Computed values

| compound | symmetry | method | mean atomic volume [Å³/atom] | experimental value |
|---|---|---|---|---|
| Te3Cl2 | P21/c | r2SCAN+rVV10 | 30.9 | volume 30.26 Å³/atom (diffraction) |